First-principles data

HfTiZr2Se2Te6 in P1, #1 by r²SCAN+D3(BJ) -> atomic volume 28.7 Å3/atom
Mg2Zn4Se5Te in Cm, #8, +2% biaxial strain in the (100) plane by PBEsol -> atomic volume 25.2 Å3/atom
NaAlO2 in P63/mmc by MS-PBEl -> atomic volume 11.4 Å3/atom
Nb2V3Mo in R-3m, #166, -3% biaxial strain in the (0001) plane by r2SCAN -> atomic volume 15.2 Å3/atom
Ta3O8 in Pmma, #51 by SevenNet-l3i5 (machine-learned potential) -> atomic volume 13.8 Å3/atom [measured: volume = 13.02 Å³/atom (diffraction)]
C20H8N2S4 in P2_1/c, #14, at 0.5 GPa by HSE06+D3 -> atomic volume 11.5 Å3/atom [measured: C20H8N2S4 (P21/c) at ambient pressure: volume = 11.75 Å³/atom (173 K, diffraction)]
Ti2FeCo in P4/mmm, #123 by PBEsol -> atomic volume 12.5 Å3/atom
In5GaAlP7 in R3m by PET-OMat-S (machine-learned potential) -> atomic volume 24.8 Å3/atom
Ag2Li2RhO4 in C2/m, #12 by SevenNet-l3i5 (machine-learned potential) -> atomic volume 11.9 Å3/atom
BaCaZnP2 in Cmc2_1, #36 by PBEsol -> atomic volume 24.0 Å3/atom
IrCo3 in Imm2, #44, +1.6% biaxial strain in the (001) plane by MACE-MPA-0 (machine-learned potential) -> atomic volume 12.2 Å3/atom
kesterite-type CZTS, -3.6% uniaxial strain along [110] by HSE06 -> atomic volume 19.9 Å3/atom [measured: unstrained Cu2ZnSnS4 (I-4): volume = 20.02 Å³/atom (293 K, diffraction)]